K2SnGeCl6 (Pm), -1.5% biaxial strain in the (100) plane
functional: r²SCAN
calculated minimum vertical band gap: 3.540 eV

Y2Se3, 2D sheet
functional: MS2
calculated minimum vertical band gap: 2.853 eV

ZrGeO4 (Cmmm)
functional: GW (G₀W₀@PBEsol)
calculated minimum vertical band gap: 3.092 eV

ordered Sn0.25Si0.75O2 (Cmmm), +2.4% uniaxial strain along [100]
functional: HSE06@PBE
calculated minimum vertical band gap: 5.250 eV

B4N3P (Cm), +0.75% biaxial strain in the (001) plane
functional: r²SCAN
calculated minimum vertical band gap: 2.416 eV

cubic CsSnBr3, +2.4% biaxial strain in the (111) plane, other dimensions held
functional: HSE06
calculated minimum vertical band gap: 0.856 eV

Ba4MgZnAs4 (I222), -1.5% biaxial strain in the (001) plane
functional: PBE
calculated minimum vertical band gap: 0.707 eV

GaSb
functional: r²SCAN
calculated minimum vertical band gap: 0.498 eV
experiment: band gap = 0.68 eV (sphalerite, 298 K)

Y2InGaO6 (P-6m2), +2% uniaxial strain along [11-20], other dimensions held
functional: PBE0@PBE
calculated minimum vertical band gap: 4.869 eV

AlNbO4 (P-4m2), on the lattice of GaNbO4
functional: GW (G₀W₀@PBE)
calculated minimum vertical band gap: 3.470 eV

InGaAlAs3 (P3m1)
functional: LDA
remark: doubtful: the gap is so narrow that the bands may be crossed or inverted
calculated minimum vertical band gap: 0.025 eV

LuSF (R-3m)
functional: WC
calculated minimum vertical band gap: 2.938 eV

stishovite (SiO2) (P42/mnm)
functional: RPBE
calculated minimum vertical band gap: 5.251 eV
experiment: optical gap = 8.75 eV (single crystal, 290 K, optical absorption threshold)

Li2Sr2PAs (Pmm2)
functional: PBE
calculated minimum vertical band gap: 0.693 eV

Cu2O (Pn-3m)
functional: LDA
calculated minimum vertical band gap: 0.536 eV
experiment: band gap = 2.0 eV (bulk)

cubic GeTe (Fm-3m)
functional: RPBE
calculated minimum vertical band gap: 0.448 eV

ordered ReSe1.5S0.5, 2D sheet, +1.5% biaxial strain in its plane
functional: HSE06
calculated minimum vertical band gap: 1.977 eV

BAl3As4 (Amm2), +3% biaxial strain in the (100) plane, other dimensions held
functional: LDA
calculated minimum vertical band gap: 0.164 eV

fluorite SrCl2 (Fm-3m), on the lattice of BaCl2
functional: PBE0@PBE
calculated minimum vertical band gap: 7.206 eV
experiment: unstrained SrCl2 (Fm-3m): band gap = 7.5 eV

TaNbN2 (C2), -3.6% uniaxial strain along [100], other dimensions held
functional: PBE
calculated minimum vertical band gap: 0.336 eV

Y6ScAlN8 (R-3m)
functional: r²SCAN
calculated minimum vertical band gap: 1.230 eV

Pb2ZrTiO6 (I4mm), +1% biaxial strain in the (100) plane
functional: HSEsol
calculated minimum vertical band gap: 3.838 eV

14H-SiC (P3m1), -0.75% biaxial strain in the (10-10) plane
functional: PBE
calculated minimum vertical band gap: 2.881 eV
experiment: unstrained SiC (cubic, F-43m): smallest direct gap = 6.0 eV (300 K)

B6N5P (P-6m2)
functional: HSE06@PBE
calculated minimum vertical band gap: 0.581 eV